When NaInClI in P4/mmm is calculated with DFT-PBE, the theoretical smallest direct gap is 1.266 eV. When ordered Ge2Sn0.5Si0.5N4 in R3m (+1% biaxial strain parallel to (0001), zero out-of-plane strain) is calculated with revPBE, the theoretical smallest direct gap is 1.131 eV. When ScNbO4 in Cmmm is calculated with DFT-PBEsol, the theoretical smallest direct gap is 2.227 eV. Experimentally, ScNbO4 (monoclinic wolframite-type, P2/c) has a band gap of 4.8 eV (powder, UV-vis diffuse reflectance). We ran DFT-PBEsol on LiGe2N3 in Cmc21 and found that its theoretical smallest direct gap is 2.920 eV. Experimentally, it has a band gap of 4.16 eV. When SrTiO3 in P4mm is calculated with DFT-PBEsol, the theoretical smallest direct gap is 2.390 eV. When SrTiO3 (cubic perovskite, Pm-3m) is measured, the smallest direct gap is 3.77 eV (single crystal, 300 K, spectroscopic ellipsometry). When HfSnO4 in P-4m2 is calculated with DFT-HSE06, the theoretical smallest direct gap is 3.576 eV. We ran PBE0@PBE on Pb2ZrSnSe6 in Cm and found that its theoretical smallest direct gap is 2.269 eV. When SrLaGaO4 in I4mm is calculated with PBE0@PBE, the theoretical smallest direct gap is 6.200 eV. We ran HSE03 on SiO2 in P3221 (pressurized to 9 GPa) and found that its theoretical smallest direct gap is 7.983 eV. Experiment gives SiO2 (P42/mnm) at ambient pressure an optical gap of 8.75 eV (single crystal, 290 K, optical absorption threshold). When Li2HfWO6 in R3 (-4.5% strain applied along the [0001] axis) is calculated with HSE06@PBE, the theoretical smallest direct gap is 4.983 eV. We ran rSCAN on Rb2SnF6 in P-3m1 and found that its theoretical smallest direct gap is 6.419 eV. When an ultrathin sheet of Bi2ScIn3Sb2Te12 is calculated with HSEsol, the theoretical smallest direct gap is 0.437 eV. When α-PbF2 is calculated with DFT-HSE06, the theoretical smallest direct gap is 5.859 eV. Experiment gives PbF2 (Fm-3m) a band gap of 5.84 eV (298 K, reflectance). We ran rSCAN on Si3P4 in P63/m and found that its theoretical smallest direct gap is 0.185 eV. We ran HSE06@PBE on a sheet of In4Te2SeS and found that its theoretical smallest direct gap is 1.571 eV. When ScPbAsI2 in P-6m2 is calculated with DFT-HSE06, the theoretical smallest direct gap is 1.367 eV. We ran HSE06@PBE on HfZr3O8 in P-4m2 (-3% biaxial strain in the (001) plane) and found that its theoretical smallest direct gap is 6.391 eV. When diopside (CaMgSi2O6) in C2/c is calculated with HSE06@PBE, the theoretical smallest direct gap is 7.253 eV. We ran HSE06@PBE on LiAuO in Fddd and found that its theoretical smallest direct gap is 1.390 eV. When Ta2O5 in Pmmn (+0.75% strain applied along the [010] axis) is calculated with DFT-PBE, the theoretical smallest direct gap is 2.924 eV. Experimentally, unstrained Ta2O5 (Amm2) has a band gap of 4.0 eV (powder, diffuse reflectance). We ran optB88-vdW on BaCl2 in P-3m1 and found that its theoretical smallest direct gap is 4.787 eV. When Ba3ZrHf2O9 in P4/mmm (in the Pb3ZrHf2O9 lattice) is calculated with DFT-PBE, the theoretical smallest direct gap is 3.676 eV. We ran DFT-PBEsol on Li4SrSe2Br2 in P4/mmm (in the Li4SrSe2I2 lattice) and found that its theoretical smallest direct gap is 2.439 eV. We ran DFT-PBE on ordered YTa0.5Nb0.5O4 in C2 (+1.5% strain applied along the [001] axis) and found that its theoretical smallest direct gap is 3.959 eV.